First-principles data

According to HSE, orthorhombic Pd₅CuGa₆ (010) (space group Cmmm) (thickness t = 19.5 Å) has a calculated energy gap of 0.00 eV.
According to r2SCAN-L, rhombohedral ScHfP₂ (space group R3̄m) has a calculated energy gap of 0.00 eV.
At the HSEsol level, orthorhombic Ag₂GeSTe₂ (100) (space group Cmc2₁) (thickness t = 13.0 Å) shows a calculated energy gap of 1.14 eV.
According to PBEsol+D3, tetragonal In₂BP₃ (space group I4̄m2) has a calculated energy gap of 0.30 eV.
At the HISS level, tetragonal YCu₄Zn₂ (100) (space group I4/mmm) (thickness t = 12.7 Å) shows a calculated energy gap of 0.00 eV.
At the r²SCAN level, tetragonal SrCa₂Ga₂ (101) (space group P4/mbm) (thickness t = 7.7 Å) shows a calculated energy gap of 0.00 eV.
At the TASK level, the (110) surface of Ti2RuNiSb2 (space group I-42d) (4.2 Å film) shows a calculated energy gap of 0.45 eV.
According to HSE, tetragonal Mg₂Y₃In (110) (space group P4/mmm) (thickness t = 5.3 Å) has a calculated energy gap of 0.00 eV.
At the r²SCAN level, the (0001) surface of Mo3InS3 (space group P63/m) (11.1 Å film) shows a calculated energy gap of 0.00 eV.
According to LDA, trigonal Ag₅Cu₄ (101̄0) (space group P31m) (thickness t = 12.4 Å) has a calculated energy gap of 0.00 eV.
At the SOGGA level, a film with its surfaces parallel to the (010) planes of SrAu₂AgGe (~9 Å thick ({100} of the parent tetragonal lattice), outermost Ge replaced by Si) shows a calculated energy gap of 0.00 eV.
According to HSEsol, the (010) surface of BaV2O6 (space group P21/c) (10.6 Å film) has a calculated energy gap of 3.49 eV.
Measurements on bulk RuAl2 (Fddd) find a band gap of 0.3 eV (polycrystal, 95% dense, Arrhenius fit of resistivity above 500 K). According to HSE, tetragonal RuAl₂ (101) (space group I4/mmm) (thickness t = 8.8 Å) has a calculated energy gap of 0.00 eV.
At the r2SCAN+SOC level, monoclinic Au₅Ga₂Pb₂ (space group C2/m) shows a calculated energy gap of 0.00 eV.
According to r2SCAN+D4, orthorhombic Rb₂SbF₅ (001) (space group Cmcm) (thickness t = 6.8 Å) has a calculated energy gap of 4.78 eV.
In experiments on GaSb (P63mc), the band gap is 0.84 eV (nanostructure, monochromated valence EELS onset). According to HSE, wurtzite GaSb (space group P63mc) has a calculated energy gap of 0.70 eV.
According to r2SCAN+D3(BJ)-ATM, rhombohedral Cs₅CuAs₂ (space group R3̄m) has a calculated energy gap of 1.10 eV.
At the HSEsol level, La6GaSn2 (space group P-62m) shows a calculated energy gap of 0.00 eV.
According to PBEsol+DMFT, the (101) surface of Fe8N (space group I4/mmm) (8.3 Å film) has a calculated energy gap of 0.00 eV.
At the HSE level, trigonal SrBi₂S₆ (space group P3̄1m) shows a calculated energy gap of 0.78 eV.
According to r²SCAN, monoclinic Co₄Ni₈Cu (100) (space group C2/m) (thickness t = 11.6 Å) has a calculated energy gap of 0.00 eV.
According to vdW-DF2, a film with its surfaces parallel to the (101̄0) planes of MgCu₃Zn₂ (ca. 11 Å thick, outermost copper exchanged for platinum) has a calculated energy gap of 0.00 eV.
At the LDA level, trigonal Sr₃Zr₂PbO₉ (space group P3̄m1) shows a calculated energy gap of 3.35 eV.
According to HISS, rhombohedral Ta₂Co₃Au₂ (0001) (space group R3̄m) (thickness t = 6.6 Å) has a calculated energy gap of 0.00 eV.